Ag2ZnGeTe4 [I-4] / DSH / theoretical bandgap 0.96 eV
VFeO3 [R3c] / HSE03 (remark: doubtful) / theoretical bandgap 1.24 eV
Pt2BrCl5I2 [Cm] / HISS+SOC / theoretical bandgap 1.54 eV
CaSnPbTe3 [Imm2] / DFT-HSE06 / theoretical bandgap 1.29 eV
ZrNi4Ag [F-43m] / DFT-PBEsol / theoretical bandgap 0.00 eV
B2 MnPd [Pm-3m], +1.8% shear, axes [110] and [001] / DFT-PBEsol (remark: not the ground state) / theoretical bandgap 0.00 eV; vs measured: unstrained MnPd (P4/mmm): band gap 0 eV (metallic, no gap)
AlBN2 [Cm] / HSE12 / theoretical bandgap 4.01 eV
PdPtSe2 [Pmmm], at the lattice parameters of PdPtS2 / DFT-HSE06 (remark: doubtful) / theoretical bandgap 0.54 eV
InAl3P4 [R3m], at the lattice parameters of InAl3As4 / DD-r2SCANH / theoretical bandgap 2.36 eV
SrCu2Te2 [P-3m1] / DFT (LDA) / theoretical bandgap 0.74 eV
ScInN2 [Amm2] / DFT-HSE06 / theoretical bandgap 1.84 eV
Ba6InGaO10 [I-42m], -1.5% (001) biaxial strain / rev-vdW-DF2 / theoretical bandgap 0.00 eV
MnAl3 [Pm-3m], at a pressure of 12 GPa / GW (G0W0@PBEsol) / theoretical bandgap 0.00 eV; vs measured: MnAl3 (phase not stated) at ambient pressure: band gap 0 eV (metallic, no gap)
rhombohedral LaNiO3 / HSEsol / theoretical bandgap 0.00 eV; vs measured: band gap 0 eV (a metal, no gap)
A15 V3Ir [Pm-3n] / DFT (LDA) / theoretical bandgap 0.00 eV; vs measured: band gap 0 eV (A15, a metal, no gap)
Hf3N2O3 [Cmcm] / DFT-PBEsol / theoretical bandgap 3.21 eV
La3YS8 [P1] / PBE0 / theoretical bandgap 3.31 eV
Ta2Ti2GeSi [P4mm], +1.5% shear, axes [110] and [001] / HISS+SOC / theoretical bandgap 0.00 eV
B5AlP4As2 [P3m1] / DFT-HSE06 (remark: doubtful) / theoretical bandgap 0.23 eV
Ca2Co4B4ON [Cmmm], +1.2% uniaxial strain along [100] / DFT (LDA) / theoretical bandgap 0.00 eV
Pt7Au [Fm-3m] / N12 / theoretical bandgap 0.00 eV
Sn3Ge2Si [I-4m2] / DFT-HSE06 / theoretical bandgap 0.34 eV
Cd3Zn2STe4 [Cm] / DFT-HSE06 / theoretical bandgap 1.60 eV
Cd3Zn3S2Se4 [P3m1], uniaxial strain ∥ [1-100]: -0.8% / DFT-HSE06 / theoretical bandgap 1.76 eV